WV2IrO8 in Imm2 by r²SCAN => net magnetic moment μ 0.25 μ_B/atom
Bi2Ni4Sb2AsP3 in P1 by MS-PBEl (remark: doubtful: it includes the strain energy of another functional's geometry) => E_form -0.15 eV atom⁻¹
InSiS3, nanosheet by HSE12 => IP 6.89 eV
LaCN2F in Cmcm by GGA-PBEsol => calculated minimum direct band gap 2.586 eV
Ga4Co3Fe in P4/mmm by BEEF-vdW => net magnetic moment μ 0.23 μ_B/atom
AlAgO2 in P6_3/mmc by SevenNet-l3i5 (machine-learned potential) => mean atomic volume 11.4 Å^3/atom [observed: volume 11.09 Å³/atom (diffraction)]
Mo5W4Zr in P4/mmm, (101) slab, d_slab = 6.2 Å by EAM (force field) => surface formation energy 2.66 J m-2
cubic AlNaCs2F6, (110) slab, d_slab = 12.1 Å by HSE => surface formation energy 0.34 J m-2
Pb2U in Cmmm, (100) slab, d_slab = 6.7 Å by HSE (remark: doubtful: the result may have an error that comes from the set-up or the analysis) => largest atomic spin magnetic moment 2.047 μB
AlCuPtY3Mg3 in P3, neutral Y vacancy (V_Y), 27-site supercell, all Δμ = 0 relative to the elemental phases by PET-OMat-S (machine-learned potential) => formation energy 2.69 eV
Cu2NiSi in I-4m2, neutral Cu vacancy (V_Cu) (site 2 of 2), 32-site supercell, all Δμ = 0 relative to the elemental phases by HSE (remark: doubtful: it includes the strain energy of another functional's geometry) => formation energy 0.60 eV
Al2Cu2Ag3 in R3m, (11-20) slab, d_slab = 5.6 Å by r²SCAN (remark: doubtful) => DOS near EF (about ±0.2 eV) 0.284 states/eV per atom
AgFrF5 in C2/m, (100) slab, d_slab = 13.3 Å by OFR2 => work function φ 8.19 eV
Hf2Sn2PtSe10 in Cm, sheet, 2 layers by r²SCAN+rVV10 => electron affinity 4.94 eV
In2Mg2Ca3 in Immm by HSE (remark: doubtful: it includes the strain energy of another functional's geometry) => E_form -0.32 eV atom⁻¹
HgK2GeSe4 in I-42m, S replacing Se (S_Se), substitution level 1/16 by r²SCAN => substitutional energy -0.09 eV
Rh2Pt in Pnma by r²SCAN => calculated E_gap 0.00 eV
MnLaSbO6 in P312, (11-20) slab, d_slab = 7.7 Å by vdW-DF-cx (remark: doubtful: it includes the strain energy of another functional's geometry) => surface formation energy 1.53 J m-2
LaPO4 in P2_1/c by r²SCAN => a-axis lattice constant 6.511 Å, length of lattice vector b 7.098 Å, lattice parameter c 8.299 Å [observed: a = 6.839, b = 7.075, c = 6.508 Å (monazite, P21/n setting, powder XRD, on the paper's own axes)]
TaRh3, (111) film, about 11 Å thick by vdW-DF3-opt2 => work function φ 5.25 eV
LaInO3 in P21/m, (010) surface, 4.1 Å film by r²SCAN => IP 5.56 eV
Au2Sr3Ge2, slab model of the (001) surface, ca. 14 Å thick, in the ordered crystal's own setting, outermost Sr sites occupied by Na by GGA-PBEsol => DOS near EF (about ±0.2 eV) 0.612 states/eV per atom
RuTaLiSi in F-43m, neutral Si-on-Ru antisite defect (Si_Ru), 32-atom host supercell by GGA-PBEsol (remark: doubtful) => total spin magnetic moment of the cell 0.190 μB, largest atomic spin magnetic moment 0.019 μB
AlGaHgS3Se in P1, neutral Ga vacancy (V_Ga), 35-site supercell, all Δμ = 0 relative to the elemental phases by HSE (remark: doubtful: it includes the strain energy of another functional's geometry) => formation energy 4.90 eV
AlInAsSb in P3m1, (11-20) slab, d_slab = 10.8 Å by HISS+SOC => electron affinity 3.75 eV
IrMoTi3 in Cmcm, (001) slab, d_slab = 8.8 Å by r²SCAN+SOC (remark: doubtful: it includes the strain energy of another functional's geometry) => surface formation energy 2.34 J m-2
Al4CdSbP3Se in Pm by r²SCAN+D3(BJ) (remark: doubtful: it includes the strain energy of another functional's geometry) => E_form -0.58 eV atom⁻¹
Al3Ni2 in I4/mmm by MACE-MPA-0 (machine-learned potential) => mean atomic volume 12.7 Å^3/atom
L21 GaFe2Ti, neutral Fe vacancy (V_Fe), 32-atom host supercell by GGA-PBEsol => DOS near EF (about ±0.4 eV) 0.928 states/eV per atom, spin polarisation near the Fermi level -44.78 %, largest atomic spin magnetic moment 1.595 μB
Cu2InAlS4 in I-42m by vdW-DF3-opt1 (remark: doubtful: it includes the strain energy of another functional's geometry) => E_form -0.76 eV atom⁻¹
CuRhCa3 in Pmmn, (100) slab, d_slab = 12.6 Å by r²SCAN+SOC (remark: doubtful) => DOS near EF (about ±0.2 eV) 0.557 states/eV per atom
Mg2AgGaS4 in I-42m, Cl substituting for S, 1 in 16 by GGA-PBEsol (remark: doubtful: two programs disagree under PBEsol) => calculated largest Eg near the Fermi energy 1.467 eV